When K4S5 [Cm, #8] is calculated with HSEsol, the mean atomic volume is 28.3 Å^3/atom. We ran r²SCAN+rVV10 on PdGeS [Pca21, #29] and found that its G is 65 GPa and its elastic modulus (E) is 167 GPa. When Cr2BaF12 [R-3, #148] is calculated with r²SCAN+U, the density ρ is 3.59 g/cm3 and the ΔE vs. competing phases is -3 meV per atom. We ran r2SCAN meta-GGA on Cs2Zr2O5 [P-6m2] and found that its net magnetic moment μ is 0.00 μ_B/atom. We ran HSE06 hybrid DFT on chlorargyrite (AgCl) and found that its theoretical minimum vertical gap between the valence and conduction bands is 4.61 eV. As measured, it has a smallest direct gap of 5.15 eV. When TiK2S3 [Cmcm, #63] is calculated with r²SCAN+rVV10, the mean atomic volume is 25.9 Å^3/atom. We ran GGA-PBE on NdSbTe [I4/mmm, #139] and found that its ΔEf is -1.16 eV/atom. When Mo2ThSi2C [P4/mmm, #123] is calculated with r2SCAN meta-GGA, the ΔEf is -0.55 eV/atom. When TaBiRb2O6 [Fm-3m, #225] is calculated with HSE06 hybrid DFT, the mean atomic volume is 13.8 Å^3/atom. We ran r²SCAN+rVV10 on ThLiI4 [P-1, #2] and found that its net magnetic moment μ is 0.00 μ_B/atom. When L12 YAl3 [Pm-3m] is calculated with r2SCAN meta-GGA, the net magnetic moment μ is 0.00 μ_B/atom. When PdBa2O3 [Immm, #71] is calculated with r²SCANh, the theoretical bandgap is 1.25 eV. When Al2MgS4 [I-4, #82] is calculated with HSEsol, the theoretical minimum vertical gap between the valence and conduction bands is 4.36 eV, the density ρ is 2.25 g/cm3 and the ΔE vs. competing phases is 37 meV per atom. In experiments on Al2MgS4 (Pnma), the band gap is 4.14 eV (single crystal, 300 K, optical energy gap). When Be2SrP2 [P-3m1, #164] is calculated with r2SCAN meta-GGA, the density ρ is 3.20 g/cm3 and the atomisation energy per atom is 4.03 eV/atom. We ran HSE06 hybrid DFT on lakargiite (ZrCaO3) and found that its mean atomic volume is 12.8 Å^3/atom. As measured, it has a volume of 12.87 Å³/atom (diffraction). When Pt3BrCl5 [C2, #5] is calculated with HSE06 hybrid DFT, the theoretical minimum vertical gap between the valence and conduction bands is 2.29 eV. When gamma-LiBO2 is calculated with BEEF-vdW, the net magnetic moment μ is 0.00 μ_B/atom. When Fe2SrN3 [P21/c, #14] is calculated with r2SCAN meta-GGA, the largest local moment is 2.19 μB, the volume magnetization μ0M is 0.00 T and the energy advantage of parallel spin alignment over the best alternative arrangement is -128 meV per magnetic atom. When PdCs2Br4F2 [I4/mmm, #139] is calculated with r²SCAN+rVV10, the ΔEf is -1.53 eV/atom. We ran r2SCAN meta-GGA on IrFe2MnO8 [P2, #3] and found that its density ρ is 6.86 g/cm3, its ΔE vs. competing phases is 30 meV per atom, its atomisation energy per atom is 4.95 eV/atom and its electronic DOS g(EF) is 0.30 per eV per atom. When Ca2AgBiS4 [Cmmm] is calculated with HSE06 hybrid DFT, the theoretical bandgap is 1.40 eV. We ran r²SCAN+rVV10 on Bi2Se3 [R-3c, #167] and found that its density ρ is 7.03 g/cm3, its ΔE vs. competing phases is 76 meV per atom and its atomisation energy per atom is 3.00 eV/atom. In experiments on Bi2Se3 (R-3m), the cohesive energy is 2.62 eV per atom (heats of formation). In experiments on Bi2Se3 (tetradymite, R-3m), the density is 7.51 g/cm³. We ran r2SCAN meta-GGA on CoNi2CaO6 [C2/m, #12] and found that its largest local moment is 1.59 μB, its volume magnetization μ0M is 0.00 T and its energy advantage of parallel spin alignment over the best alternative arrangement is -7 meV per magnetic atom. When TaZrSi [I4/mmm, #139] is calculated with GGA-PBE, the ΔEf is -0.72 eV/atom.